Computed values

HfSH2 [R-3m, rhombohedral] was studied in PET-OMAD-S+D3(BJ) (machine-learned potential) (remark: without LO-TO splitting), where its highest phonon wavenumber at q = 0 (without LO–TO splitting) equals 1437 cm^-1.
hcp Al [P63/mmc] (-1.6% uniaxial strain along [0001]) was studied in vdW-DF3-opt1 (remark: without LO-TO splitting), where its highest phonon wavenumber at q = 0 (without LO–TO splitting) equals 320 cm^-1.
MgRuGa [Pmmm, orthorhombic] was studied in MACE-MPA-0 (machine-learned potential) (remark: without LO-TO splitting), where its highest phonon wavenumber at q = 0 (without LO–TO splitting) equals 271 cm^-1.
NaICl6 [R-3, rhombohedral] was studied in GGA-PBEsol (remark: without LO-TO splitting), where its highest phonon wavenumber at q = 0 (without LO–TO splitting) equals 282 cm^-1.
Within PET-OMat-S+D3(BJ) (machine-learned potential), rutile SnO2 [P42/mnm, tetragonal] (-2.4% biaxial strain parallel to (100)) (remark: without LO-TO splitting) is found to have a highest phonon wavenumber at q = 0 (without LO–TO splitting) of 743 cm^-1. Measurements on unstrained SnO2 (rutile, P42/mnm) find a highest zone-centre phonon of 779.2 cm⁻¹ (powder, Raman).
rhombohedral Ni3C was studied in MACE-MPA-0 (machine-learned potential) (remark: without LO-TO splitting), where its highest phonon wavenumber at q = 0 (without LO–TO splitting) equals 612 cm^-1.
Rb3WO3F3 [R3, rhombohedral] was studied in CHGNet 0.3.0 (machine-learned potential) (remark: without LO-TO splitting), where its highest phonon wavenumber at q = 0 (without LO–TO splitting) equals 868 cm^-1.
AlB2N2P [I-4m2] (-1.5% uniaxial strain along [110]) was studied in r²SCAN (remark: without LO-TO splitting), where its highest phonon wavenumber at q = 0 (without LO–TO splitting) equals 964 cm^-1.
ZrVC2 [P63/mmc, hexagonal] was studied in GGA-PBEsol (remark: without LO-TO splitting), where its highest phonon wavenumber at q = 0 (without LO–TO splitting) equals 632 cm^-1.
Within PET-OMAD-S (machine-learned potential), KLiHgTe2 [I-4m2, tetragonal] (remark: without LO-TO splitting) is found to have a highest phonon wavenumber at q = 0 (without LO–TO splitting) of 269 cm^-1.
Within PET-OMat-S (machine-learned potential), ZnIn2SnSb4 [I-42m, tetragonal] (remark: without LO-TO splitting) is found to have a highest phonon wavenumber at q = 0 (without LO–TO splitting) of 175 cm^-1.
Within HSE06, Y2SbO2 [I4/mmm, tetragonal] (remark: without LO-TO splitting) is found to have a highest phonon wavenumber at q = 0 (without LO–TO splitting) of 550 cm^-1.
AsCrF6 [R-3, rhombohedral] was studied in PET-OMat-S (machine-learned potential) (remark: without LO-TO splitting), where its highest phonon wavenumber at q = 0 (without LO–TO splitting) equals 553 cm^-1.
Ta2NbRu [P4/mmm, tetragonal] (under biaxial strain of -2.25% in the (100) plane, other dimensions fixed) was studied in HSE06 (remark: without LO-TO splitting), where its highest phonon wavenumber at q = 0 (without LO–TO splitting) equals 280 cm^-1.
Within PET-OMat-S (machine-learned potential), FeAu5 [Cmmm, orthorhombic] (lattice parameters set to PdAu5 values) (remark: without LO-TO splitting) is found to have a highest phonon wavenumber at q = 0 (without LO–TO splitting) of 145 cm^-1.
YLuHgO2 [I4mm] (on the lattice of YLuAgO2) was studied in MACE-MPA-0 (machine-learned potential) (remark: without LO-TO splitting), where its highest phonon wavenumber at q = 0 (without LO–TO splitting) equals 456 cm^-1.
Within rVV10, Bi4Te3S3 [Pmn21] (+2.25% shear strain between [010] and [100]) (remark: without LO-TO splitting) is found to have a highest phonon wavenumber at q = 0 (without LO–TO splitting) of 250 cm^-1.
Within PET-MAD-S 1.6 (machine-learned potential), Ga3Al4P6Bi [R3m, rhombohedral] (remark: without LO-TO splitting) is found to have a highest phonon wavenumber at q = 0 (without LO–TO splitting) of 464 cm^-1.
Zr2MoCu [P4/mmm, tetragonal] was studied in MACE-MPA-0 (machine-learned potential) (remark: without LO-TO splitting), where its highest phonon wavenumber at q = 0 (without LO–TO splitting) equals 170 cm^-1.
RbInS2 [R-3m, rhombohedral] was studied in GGA-PBEsol (remark: without LO-TO splitting), where its highest phonon wavenumber at q = 0 (without LO–TO splitting) equals 279 cm^-1.
Cs2GaCl5 [I4mm, tetragonal] (lattice parameters set to Cs2InCl5 values) was studied in r2SCAN+D4 (remark: without LO-TO splitting), where its highest phonon wavenumber at q = 0 (without LO–TO splitting) equals 343 cm^-1.
Within MACE-MPA-0 (machine-learned potential), V2B3 [Cmcm, orthorhombic] (-2% biaxial strain parallel to (001)) (remark: without LO-TO splitting) is found to have a highest phonon wavenumber at q = 0 (without LO–TO splitting) of 944 cm^-1.
TaMoIr2 [Cmmm] was studied in GGA-PBEsol (remark: without LO-TO splitting), where its highest phonon wavenumber at q = 0 (without LO–TO splitting) equals 221 cm^-1.
wurtzite InSb (sheared by +5.4% between the [1-100] and [0001] axes) was studied in rev-vdW-DF2 (remark: without LO-TO splitting), where its highest phonon wavenumber at q = 0 (without LO–TO splitting) equals 169 cm^-1. In the lab, unstrained InSb (zincblende, F-43m) shows a highest zone-centre phonon of 179.6 cm⁻¹ (300 K, polarized micro-Raman).